PBEsol predicts that MoHf2N3 (#164) (in the Ti2MoN3 lattice) has a mean distance to the nearest neighbour of 2.111 Å and a mean distance from the Hf site to its 6 nearest neighbours of 2.126 Å.
rVV10 gives CuTi (#194) an energy of formation of 0.34 eV/atom. Experimentally, CuTi (P4/nmm) has a formation enthalpy of -22.25 kJ/mol (calorimetry).
PBE predicts that Al2YSi2 (#164) (remark: doubtful: it includes the strain energy of another functional's geometry) has an energy of formation of -0.38 eV/atom.
PBEsol gives TlBPAs (#160) (under biaxial strain of -2% in the (11-20) plane) a strain normal to the (11-20) plane of 2.014 %.
MACE-MPA-0+D3(BJ) (machine-learned potential) gives CuAgCl2 (#156) (under biaxial strain of +2.4% in the (0001) plane) a volume of 22.4 Å³/atom.
MACE-MPA-0 (machine-learned potential) gives rhombohedral BiAlO3 (R3c) a volume of 11.6 Å³/atom.
PW91 predicts that ordered CrSe0.5Te0.5 (#164) has a net moment of 2.00 μB/atom.
PBEsol gives Ni2Pt2Co2RuMn (#123) (remark: doubtful: it includes the strain energy of another functional's geometry) an energy of formation of 0.01 eV/atom.